First-principles data

| compound | symmetry | case | experiment | functional | remark | volume [Å^3/atom] |
|---|---|---|---|---|---|---|
| B2 YAu | Pm-3m | - | volume 22.54 Å³/atom (diffraction) | PET-OMAD-S (machine-learned potential) | - | 22.3 |
| LuSc$_{3}$S$_{4}$F$_{4}$ | No. 107 | +2.25% (110) biaxial strain | - | OFR2 | - | 14.2 |
| RuB | P-6m2 | -2% biaxial strain in the (10-10) plane | - | SCAN | - | 9.7 |
| Cu2ZnSiS4 | Pmn21 | at 2.5 GPa | Cu2ZnSiS4 (Pmn21) at ambient pressure: volume 18.26 Å³/atom (296 K, diffraction) | SevenNet-l3i5 (machine-learned potential) | - | 17.8 |
| AgHg$_{2}$AlTe$_{4}$ | No. 121 | at 1.5 GPa | - | r²SCAN+rVV10 | - | 31.5 |
| NaSr$_{2}$InI$_{2}$Br$_{4}$ | No. 1 | at 2 GPa | - | r²SCAN | - | 33.4 |
| TaW | No. 11 | - | - | DFT-LDA | - | 16.2 |
| Fe$_{2}$Ga$_{2}$S$_{5}$ | No. 164 | uniaxially strained by +1.2% along [11-20] | - | r²SCAN+rVV10 | not the ground state | 19.1 |
| AgGeNS | C2/c | - | - | r²SCAN | - | 20.1 |
| Tl2CdZnF6 | P4/mmm | - | - | optB88-vdW | - | 15.9 |
| TiTaCr4 | F-43m | +1% biaxial strain in the (110) plane | - | r²SCAN+rVV10 | - | 13.5 |
| Fr$_{2}$AsCl$_{5}$ | No. 107 | - | - | r²SCAN | - | 36.9 |
| C2GeSi5 | Pmm2 | - | - | HISS | - | 14.9 |
| ScPd$_{5}$As | No. 123 | - | - | GGA-PBEsol | - | 15.7 |
| BiSbO$_{4}$ | No. 36 | - | BiSbO4 (C2/c): volume 12.86 Å³/atom (293 K, diffraction) | AM05 | - | 13.4 |
| EuNiZnAl$_{2}$ | No. 107 | - | - | r²SCAN | - | 18.3 |